Calculated properties

Task: estimate the r2SCAN+rVV10 result for elpasolite Cs2CuF6K.
Answer: largest atomic moment 1.22 μB, magnetisation 0.00 T and lead of parallel spins over the best other order -1 meV per magnetic atom

Task: estimate the DFT (r2SCAN) result for LiGaSi [F-43m].
Answer: density 3.51 g/cm³, energy above competing phases 37 meV/atom and cohesive energy 3.24 eV/atom

Task: estimate the DFT (r2SCAN) result for AlCrZr [Cmcm].
Answer: largest atomic moment 2.94 μB, magnetisation 0.00 T, size of the spin polarisation at Fermi level 0.0 % and lead of parallel spins over the best other order -226 meV per magnetic atom

Q: What does hybrid DFT (HSE06) give for CsNaZnO2 [C2/c]?
A: The theoretical band gap is 3.80 eV.

Q: What does DFT (r2SCAN) give for half-Heusler AuPbY?
A: The volume is 26.2 Å³ per atom.
Experiment gives AuPbY (F-43m) a volume of 25.39 Å³/atom (diffraction).

Q: What does DFT (r2SCAN) give for FeHf2Pt [Fm-3m]?
A: The formation energy is -0.59 eV per atom.

Q: What does an optimally tuned hybrid (PBE-based) give for Li2BaSiSe4 [Ama2]?
A: The tuned share of exact exchange at short range is 39.1 % and the spread of the Wannier function that it's tuned on is 2.36 Å².

Task: estimate the r2SCAN+U result for LiNi2O4 [R-3m].
Answer: largest atomic moment 1.66 μB, magnetisation 0.00 T and lead of parallel spins over the best other order -3 meV per magnetic atom

Q: What does r2SCAN+D4 give for ClH5Y2 [R3m]?
A: The volume is 12.4 Å³ per atom.

Q: What does DFT (r2SCAN) give for NbNi8 [I4/mmm]?
A: The volume is 11.2 Å³ per atom.

Q: What does hybrid DFT (HSE06) give for K3TlV2O8 [P-3m1]?
A: The theoretical least direct gap is 4.15 eV.

Task: estimate the rev-vdW-DF2 result for I6SbSc3 [Cm].
Answer: density 4.40 g/cm³

Q: What does r2SCAN+rVV10 give for CaH6O6Pt [R3]?
A: The magnetic moment is 0.00 μB per atom.

Q: What does optB86b-vdW give for Cl2Cs3 [R-3m]?
A: The formation energy is -1.71 eV per atom.

Task: estimate the DFT-PBE result for CsLi5S3 [P4/nmm].
Answer: volume 19.8 Å³ per atom

Q: What does r2SCAN+D4 give for Hg3Al2Br8 [P-1]?
A: The volume is 34.0 Å³ per atom.